Computed values

monoclinic ordered InP0.5As0.5 (#9), neutral antisite As on the P sublattice (As_{P}) (site 2 of 2), 32-atom cell by sX-LDA -> calculated max. energy gap near EF 0.427 eV, calculated energy gap between occupied and unoccupied states 0.427 eV
Ag2HfCl6, Pb-for-Ag substitution (Pb_{Ag}) in a sheet, 1 in 8 by hybrid DFT (HSE06) (remark: doubtful) -> calculated max. energy gap near EF 3.758 eV, net spin magnetization integrated over the cell 1 Bohr magnetons
trigonal ZrSn3S8 (#156) by DFT (LDA) -> calculated max. energy gap near EF 0.918 eV, calculated energy gap between occupied and unoccupied states 0.918 eV
tetragonal ZnIn2Se4 (#141), Ag-for-Zn substitution (Ag_{Zn}), 1 in 4 by TASK -> calculated max. energy gap near EF 1.351 eV, calculated energy gap between occupied and unoccupied states 0.000 eV [experiment: undoped ZnIn2Se4 (defect chalcopyrite, I-4): band gap = 1.82 eV (298 K)]
trigonal SrBi2O6 (#162), Co-for-Bi substitution (Co_{Bi}), 1 in 6 by r2SCAN+rVV10 (remark: doubtful) -> calculated max. energy gap near EF 0.852 eV [experiment: undoped SrBi2O6 (P-31m): optical gap = 1.93 eV (diffuse reflectance)]
orthorhombic HfSn3O8 (#71), neutral O-site vacancy (V_{O}) (site 2 of 3), 24-atom cell by DFT (r2SCAN) -> calculated max. energy gap near EF 1.636 eV, calculated energy gap between occupied and unoccupied states 1.636 eV
cubic AlP, Br-for-P substitution (Br_{P}), 12.5% Br by hybrid DFT (HSE06) -> calculated max. energy gap near EF 1.271 eV, calculated energy gap between occupied and unoccupied states 1.271 eV [experiment: undoped AlP (zincblende, F-43m): band gap = 2.52 eV (300 K, indirect)]
tetragonal Ca3Ga2O6 (#139), N-for-O substitution (N_{O}) (2-fold site), 8.33% N by TM -> calculated max. energy gap near EF 0.971 eV, calculated energy gap between occupied and unoccupied states 0.000 eV
rhombohedral Pb2CdSnSe4 (#166) by vdW-DF3-opt1 -> calculated max. energy gap near EF 0.239 eV, calculated energy gap between occupied and unoccupied states 0.239 eV
triclinic Bi3Sb3S2Te7 (#1), As-for-Te substitution (As_{Te}) (site 1 of 7), 1 in 14 by DFT (LDA) -> calculated max. energy gap near EF 0.242 eV, calculated energy gap between occupied and unoccupied states 0.000 eV
trigonal Ge2As2Te5 (#164) by HISS -> calculated max. energy gap near EF 0.579 eV, calculated energy gap between occupied and unoccupied states 0.579 eV
cubic CuBC4N4 (#215), Ru-for-Cu substitution (Ru_{Cu}), 1 in 4 by rMS-RPBEl -> calculated max. energy gap near EF 2.023 eV, calculated energy gap between occupied and unoccupied states 2.023 eV
CuSiO3 (Pmma), Sc substituting for Cu, 25% Sc by optB86b-vdW (remark: not the ground state; doubtful: the cell isn't fully relaxed) -> calculated max. energy gap near EF 1.235 eV, calculated energy gap between occupied and unoccupied states 0.000 eV [experiment: undoped CuSiO3 (dehydrated dioptase, R-3): band gap = 3.52 eV (powder, 300 K, UV-VIS reflectance)]
Ga3AlP4 (P-1) by B3PW91 -> calculated max. energy gap near EF 1.771 eV, calculated energy gap between occupied and unoccupied states 1.771 eV
trigonal ordered InSe0.5S0.5 (#156), Br-for-Se substitution (Br_{Se}) (site 2 of 3), 1 in 9 by r2SCAN+rVV10 -> calculated max. energy gap near EF 0.970 eV, calculated energy gap between occupied and unoccupied states 0.000 eV
cubic NaCaIrH6 (#216), neutral antisite Ir on the Na sublattice (Ir_{Na}), 72-atom cell by r2SCANh -> calculated max. energy gap near EF 2.220 eV, calculated energy gap between occupied and unoccupied states 2.220 eV, net spin magnetization integrated over the cell 2 Bohr magnetons, largest local magnetic moment (spin contribution) 0.846 Bohr magnetons
orthorhombic TlBr, neutral Tl-site vacancy (V_{Tl}), 24-atom cell by SCAN -> calculated max. energy gap near EF 2.539 eV, calculated energy gap between occupied and unoccupied states 0.000 eV [experiment: undoped TlBr (cubic, Pm-3m): band gap = 2.64 eV (4.2 K)]
triclinic RbMnO2 (#2), neutral O-site vacancy (V_{O}) (site 4 of 6), 24-atom cell by hybrid DFT (HSE06) (remark: not the ground state; doubtful: the run may have ended in a false, metastable or unconverged electronic or spin state) -> calculated max. energy gap near EF 1.422 eV, calculated energy gap between occupied and unoccupied states 1.422 eV
ZrSn3S4Se4 (Cm), Al substituting for Sn (next to 2 S and 4 Se), 1 in 6 by DFT (r2SCAN) -> calculated max. energy gap near EF 0.297 eV, calculated energy gap between occupied and unoccupied states 0.000 eV
monoclinic Mg3Cd3S4Te2 (#6) by DD-PBE0 -> calculated max. energy gap near EF 2.161 eV, calculated energy gap between occupied and unoccupied states 2.161 eV
triclinic Ga4Al3As7 (#1), Pb-for-Al substitution (Pb_{Al}) (site 2 of 2), 1 in 6 by DD-r2SCANH (remark: doubtful: a hybrid seldom loses a moment, so this one has probably kept a false state from its start) -> calculated max. energy gap near EF 1.016 eV, calculated energy gap between occupied and unoccupied states 0.000 eV, net spin magnetization integrated over the cell 0.000 Bohr magnetons, largest local magnetic moment (spin contribution) 0.000 Bohr magnetons
monoclinic As2Te3, Lu-for-Te substitution (Lu_{Te}) (site 3 of 3), 1 in 18 by rVV10 -> calculated max. energy gap near EF 0.263 eV, calculated energy gap between occupied and unoccupied states 0.000 eV [experiment: undoped As2Te3 (monoclinic, C2/m): band gap = 1.0 eV (0 K)]
ZrTiSnS6, neutral antisite Zr on the Sn sublattice (Zr_{Sn}) in a sheet, 36-atom cell by vdW-DF3-opt1 -> calculated max. energy gap near EF 0.498 eV, calculated energy gap between occupied and unoccupied states 0.498 eV
HfTeH2 (R3m), neutral H vacancy (site 2 of 2), 64-atom cell by hybrid DFT (HSE06) -> calculated max. energy gap near EF 0.809 eV, calculated energy gap between occupied and unoccupied states 0.000 eV
triclinic SeS2 (#1), Bi-for-Se substitution (Bi_{Se}) (site 1 of 2), 1 in 12 by HSE03 -> calculated max. energy gap near EF 1.130 eV, calculated energy gap between occupied and unoccupied states 1.130 eV, net spin magnetization integrated over the cell 1 Bohr magnetons, largest local magnetic moment (spin contribution) 0.327 Bohr magnetons
hexagonal NaCaLuH6 (#174) by SCAN -> calculated max. energy gap near EF 3.578 eV, calculated energy gap between occupied and unoccupied states 3.578 eV
monoclinic KCr5Se8 (#12) by r2SCAN+rVV10 -> calculated max. energy gap near EF 0.508 eV, calculated energy gap between occupied and unoccupied states 0.508 eV
orthorhombic Hg5ZnTe6 (#25), Sb-for-Hg substitution (Sb_{Hg}) (site 1 of 3), 1 in 10 by hybrid DFT (HSE06) -> calculated max. energy gap near EF 0.321 eV, calculated energy gap between occupied and unoccupied states 0.000 eV
ordered inverse spinel Zn2TiO4, Fe-for-Ti substitution (Fe_{Ti}), 1 in 4 by DD-r2SCANH -> calculated max. energy gap near EF 3.148 eV, calculated energy gap between occupied and unoccupied states 3.148 eV, net spin magnetization integrated over the cell 2 Bohr magnetons, largest local magnetic moment (spin contribution) 2.023 Bohr magnetons [experiment: undoped Zn2TiO4 (cubic inverse spinel, Fd-3m): optical gap = 3.56 eV (direct Tauc plot, phase assigned within multiphase powder, diffuse reflectance Tauc plot)]
post-perovskite MgGeO3 (Cmcm) by optB88-vdW -> calculated max. energy gap near EF 2.814 eV, calculated energy gap between occupied and unoccupied states 2.814 eV [experiment: MgGeO3 (Pbca): optical gap = 5.68 eV (polycrystal, 295 K, diffuse reflectance)]
monoclinic CaTiF5 (#15), Pb-for-Ti substitution (Pb_{Ti}), 25% Pb by r2SCAN+rVV10 -> calculated max. energy gap near EF 2.558 eV, calculated energy gap between occupied and unoccupied states 0.018 eV
tetragonal Zr2Pt2GaBi (#122), Hg-for-Ga substitution (Hg_{Ga}), 1 in 4 by hybrid DFT (HSE06) -> calculated max. energy gap near EF 1.011 eV, calculated energy gap between occupied and unoccupied states 0.000 eV